Calculated properties

Crystal & Symmetry & System & Method & Remark & Result & measured \\
\hline
FePd3Cu & Cmcm & - & HISS & doubtful: it relaxed to a cell whose proportions differ from the given one's by over 8% & volume 14.3 Å³ per atom & - \\
Sc$_3$Ag$_3$VS$_8$ & R$\bar{3}$m & - & PET-OMat-S (machine-learned potential) & - & c$_{11}$ 108.0 GPa; c$_{12}$ 41.62 GPa; c$_{13}$ 45.64 GPa; c$_{33}$ 76.36 GPa; c$_{44}$ -2.59 GPa & - \\
Ti$_8$Fe$_6$IrPt & I4/mmm & - & DFT (PBEsol) & - & lowest ω$_{opt}$(Γ) (< 0 if imaginary) 60.82 cm^-1 & - \\
SrIrAlO6 & P-31c & - & SevenNet-0 (machine-learned potential) & - & lowest ω$_{opt}$(Γ) (< 0 if imaginary) 52.54 cm^-1 & - \\
K2MnBr4 & I4/mmm & on the lattice of Rb2MnBr4 & DFT (r2SCAN) & - & net magnetic moment μ 0.71 Bohr magnetons per atom & - \\
AgGaTe2 & I-42d & - & hybrid DFT (HSE06) & - & volume 30.8 Å³ per atom & volume = 29.51 Å³/atom (diffraction) \\
Mg3CdBeSeTe4 & Cm & - & hybrid DFT (HSE06) & - & computed band gap 2.34 eV & - \\
ordered CsCaP$_{0.5}$As$_{0.5}$ & P2$_1$/m & - & DFT (r2SCAN) & - & volume 36.1 Å³ per atom & - \\